{"compound": "triclinic C₁₆H₄F₆P₂Se₂", "space_group": "P1̄", "method": "HSE06+D3(BJ)", "computed direct band gap [eV]": 2.169, "hole effective mass (harmonic mean over directions) [m0]": 2.187, "G_H [GPa]": 6.12, "isotropic Young's modulus in the Voigt–Reuss–Hill (VRH) scheme [GPa]": 15.62, "VRH Poisson's ratio": 0.276}
{"compound": "monoclinic SiO₂", "space_group": "Cc", "system": "-0.75% biaxial strain in the (001) plane", "method": "HSE", "computed direct band gap [eV]": 7.463, "expt.": "unstrained SiO2 (P42/mnm): optical gap = 8.75 eV (single crystal, 290 K, optical absorption threshold)"}
{"compound": "orthorhombic ScMgNO", "space_group": "Pbcm", "method": "DFT-LDA", "computed direct band gap [eV]": 1.431}
{"compound": "CaTa2O6", "space_group": "P4/mmm", "method": "r²SCAN", "computed direct band gap [eV]": 3.249}
{"compound": "trigonal Ag₂CaS₂", "space_group": "P3̄m1", "system": "at 10 GPa", "method": "HSE03", "computed direct band gap [eV]": 1.862, "hole effective mass (harmonic mean over directions) [m0]": 0.458, "median energy of optical excitations [eV]": 6.404}
{"compound": "LuS2", "space_group": "P21/c", "method": "HSE", "computed direct band gap [eV]": 2.094}
{"compound": "trigonal SnHfS₄", "space_group": "P3̄m1", "system": "on the lattice of HfTiS4", "method": "GW (G₀W₀@PBEsol)", "computed direct band gap [eV]": 2.027}
{"compound": "C13H10P4O5", "space_group": "C2", "method": "PBE0", "computed direct band gap [eV]": 3.793}
{"compound": "rhombohedral YbRbSe₂", "space_group": "R3̄m", "system": "+1% biaxial strain in the (0001) plane", "method": "HSE", "remark": "4f levels left out", "computed direct band gap [eV]": 3.669, "strain energy E_s [meV per atom]": 1.590}
{"compound": "tetragonal SrBaCs₂Te₂F₂", "space_group": "P4mm", "system": "at 1.5 GPa", "method": "HSE", "computed direct band gap [eV]": 1.893}
{"compound": "trigonal ordered Cd₀.₅Zn₀.₅Te", "space_group": "P3m1", "method": "HSE", "computed direct band gap [eV]": 1.663}
{"compound": "triclinic Ga₂ZnSSe₃", "space_group": "P1", "method": "PBEsol+SOC", "computed direct band gap [eV]": 1.460}